| crystal | space group | case | expt. | method | volume per atom [Å3/atom] |
|---|---|---|---|---|---|
| TaNbO5 | Pmc21 | -1.5% biaxial strain in the (010) plane | - | PBE | 17 |
| TaW3Se5Te3 | No. 6 | - | - | PBE+D3(BJ) | 22 |
| In2TeP | No. 74 | at 6 GPa | - | PBE+D3(BJ) | 23 |
| YSc2AlN4 | No. 1 | P1 atomic arrangement with 50% mixed pairs | - | PET-OMAD-S (machine-learned potential) | 11 |
| HfZrO4 | No. 7 | - | - | PBEsol | 11 |
| Bi2Sb2SeTe5 | No. 6 | - | - | PBE | 35 |
| cubic perovskite SrTiO3 | - | ε_biax = -4.5% in the (111) plane | unstrained SrTiO3 (Pm-3m): volume 11.91 Å³/atom (diffraction) | rigid-ion Morse (force field) | 11 |
| Hf4N3 | No. 139 | [001] axis strained uniaxially by -1.5% | - | PBEsol | 13 |
| HNiS2 | Cmcm | - | - | LDA | 13 |
| TiMoN | No. 160 | - | - | SevenNet-0 (machine-learned potential) | 12 |
| CdZnS2 | No. 156 | - | - | Stillinger-Weber (force field) | 22 |
| HfZr4V2N7 | No. 8 | ε_biax = +2% in the (001) plane | - | PET-MAD-S 1.6 (machine-learned potential) | 11 |